Computed values

O6 Pt1 Sr1 Te1 in #149, (0001) biaxial strain, ε_∥ = -4.5%, ε_⊥ = 0 by vdW-DF3-opt1 => theoretical electronic band gap 2.43 eV
Sr-Rh-Sn compound SrRhSn in #129, [110] axis strained uniaxially by +3% by HSE06 => theoretical electronic band gap 0.00 eV
YAlF6 in Fm-3m by r2SCAN => theoretical electronic band gap 8.17 eV
C1 N1 Nb2 Ta2 in #156, (0001) plane strained biaxially by +2% by r2SCAN+SOC => theoretical electronic band gap 0.00 eV
potassium lithium fluoride (KLi₂F₃) in #71, (010) plane strained biaxially by +0.8% by HSE06 => theoretical electronic band gap 9.31 eV
Ba-Au-Cu compound Ba₂AuCu in #160, [11̄00] axis strained uniaxially by -2.4% by PBEsol => theoretical electronic band gap 0.00 eV
Pt-Cu-Ni compound PtCuNi₂ in #123 by r2SCAN => theoretical electronic band gap 0.00 eV
WPtAg in P4/nmm by r2SCAN+D3(BJ)-ATM+SOC => theoretical electronic band gap 0.00 eV
A15 Mo₃Ir, P = 2.5 GPa by HSE06 => theoretical electronic band gap 0.00 eV [measured: Mo3Ir (Pm-3n) at ambient pressure: band gap 0 eV (a metal, no gap)]
calcium cadmium oxide (Ca₂CdO₃) in #164 by LAK => theoretical electronic band gap 3.02 eV
magnesium telluride in #216, (111) plane strained biaxially by -1% by PBEsol => theoretical electronic band gap 2.35 eV [measured: unstrained MgTe (F-43m): band gap 3.5 eV (quoted in the Experimental column of Table 1)]
Ba2 Br2 Hg1 O2 in #12, [001] axis strained uniaxially by +2.4% by HSE06 (remark: doubtful: the step to a band edge, which was taken from another method's bands, may not hold here) => theoretical electronic band gap 4.93 eV